chalcopyrite ZnGeAs₂ / GGA-PBEsol / shear modulus (Hill average): 39.95 GPa / Young's modulus (Hill average): 100.3 GPa / elastic constant C11: 104.8 GPa / elastic constant C12: 50.22 GPa / elastic constant C13: 50.41 GPa
PbVO3 (P4mm), spins ferromagnetic / GGA-PBEsol / density of states within about 0.4 eV of the Fermi level: 0.383 states/eV per atom / spin polarisation near the Fermi level: 94.41 % / largest spin moment on one atom: 0.682 μB
In3GaTe4 (Pm) / SCAN (remark: doubtful: it includes the strain energy of another functional's geometry) / energy of formation: -0.4 eV/atom
GaB₂N₂P (P3m1), pressurized to 12 GPa / GGA-PBEsol / volume: 9 Å³/atom
InC (Fm-3m) / PET-OMat-S (machine-learned potential) / volume: 14 Å³/atom
Ca3NAs (Pm-3m) / LDA / calculated smallest direct gap: 0.519 eV
CrMnV₂O₈ (C2/m), under biaxial strain of -0.5% in the (001) plane / LDA / lattice constant a: 8.022 Å / lattice constant b: 5.480 Å / lattice constant c: 6.004 Å / density: 4.240 g/cm³ / mean distance to the nearest neighbour: 1.735 Å / shortest distance from Cr to its first shell of neighbours: 1.883 Å
Sr2HfPbO6 (P4/mmm) / GGA-PBEsol / elastic constant C33: 297.8 GPa / elastic constant C44: 62.15 GPa
CoF₂ (P4₂/mnm) / r²SCAN / volume: 12 Å³/atom; vs experimental value: volume 11.69 Å³/atom (diffraction)
Si₂CGe (P6̄m2) / GFN1-xTB (tight binding) / volume: 25 Å³/atom
CaH₂ (P4₂/mnm), pressurized to 16 GPa / GGA-PBE / calculated smallest direct gap: 1.374 eV
BiRu₂AsO₆ (R3), under biaxial strain of +1% in the (0001) plane / MACE-MPA-0 (machine-learned potential) (remark: doubtful: it relaxed to a cell whose proportions differ from the given one's by over 8%) / energy relative to the unstrained cell: 1.307 meV/atom / mean in-plane stress, positive in tension: 1.680 GPa
hcp Cs / GGA-PBE / density of states within about 0.2 eV of the Fermi level: 1.248 states/eV per atom / mean Fermi velocity: 5.295 10⁵ m/s / energy relative to the bcc structure: 2.27 meV/atom
AgCuPtSn (F-43m) / GGA-PBEsol / density of states within about 0.2 eV of the Fermi level: 0.328 states/eV per atom / mean Fermi velocity: 10.01 10⁵ m/s
GeF2 (Fm-3m) / GGA-PBEsol (remark: without LO-TO splitting) / top optical phonon: 262 cm-1
Mo₃CrN₄ (P3̄m1), +1.6% axial strain in the [11̄00] direction / GGA-PBEsol / volume: 9 Å³/atom
K₂CuF₄ (P2₁/c) / PBE+D3(BJ) / volume: 16 Å³/atom; vs experimental value: K2CuF4 (I4/mmm): volume 15.64 Å³/atom (diffraction)
GeZr2O6 (C2) / GGA-PBE (remark: without LO-TO splitting) / top optical phonon: 913 cm-1
NiAs-type CoAs / GGA-PBE / resistivity times mean free path, ρλ (along c): 10.06 10⁻¹⁶ Ω m²
HfZrTi₂Se₈ (Pm) / MACE-MPA-0+D3(BJ) (machine-learned potential) / shear modulus (Hill average): 30.97 GPa / Young's modulus (Hill average): 81.17 GPa / Poisson's ratio (Hill average): 0.310 / longitudinal speed of sound in a polycrystal: 4.165 km/s / transverse speed of sound in a polycrystal: 2.183 km/s / elastic Debye temperature: 262.5 K
MgSnO₂ (P4mm) / SevenNet-0+D3(BJ) (machine-learned potential) / energy of formation: -1.8 eV/atom
GeS, 2D sheet / PET-OMAD-S (machine-learned potential) / lowest optical phonon at the zone centre (negative if imaginary): 86.37 cm⁻¹
FePtNi₂ (P3̄m1) / PET-OMat-S (machine-learned potential) / elastic constant C44: 57.67 GPa / Poisson's ratio (Hill average): 0.340 / longitudinal speed of sound in a polycrystal: 4.922 km/s / transverse speed of sound in a polycrystal: 2.425 km/s / elastic Debye temperature: 348.9 K
CsFe2SiAs (I4mm), no spin / GGA-PBEsol / volume: 22 Å³/atom
zincblende ZnSe (F4̄3m), under biaxial strain of -1.5% in the (001) plane / GW (G0W0@PBEsol) / calculated smallest direct gap: 2.065 eV; vs experimental value: unstrained ZnSe (zincblende, F-43m): band gap 2.82 eV (direct)
ordered Sn₀.₅Ge₀.₅Se, 2D sheet / LDA (remark: doubtful: the k-points may have missed a band edge, or a crossing of bands) / ionization energy: 4.7 eV
SnSe2 (Ibam) / LDA / calculated band gap: 1.1 eV; vs experimental value: SnSe2 (P-3m1): band gap 1.0 eV
Rb2Se (Fm-3m), on the lattice of Rb2S / GW (G0W0@PBE) / calculated smallest direct gap: 4.118 eV
beta-Bi₂O₃ / PW91 (remark: doubtful: it includes the strain energy of another functional's geometry) / energy relative to the P21/c structure: 20.77 meV/atom
Ga4TeSe2S (P3m1) / PBE+D3 / mean electron mass: 0.11 m_e
Mg₇V (I4/mmm), under biaxial strain of +2.4% in the (110) plane / GGA-PBE / volume: 22 Å³/atom
Ni (Fm-3m) / GGA-PBEsol / density of states within about 0.2 eV of the Fermi level: 1.635 states/eV per atom / mean Fermi velocity: 2.901 10⁵ m/s / spin polarisation near the Fermi level: -79.17 % / largest spin moment on one atom: 0.685 μB; vs experimental value: ordered moment 0.6 μB (fcc, for Ni, 0 K, neutron diffraction)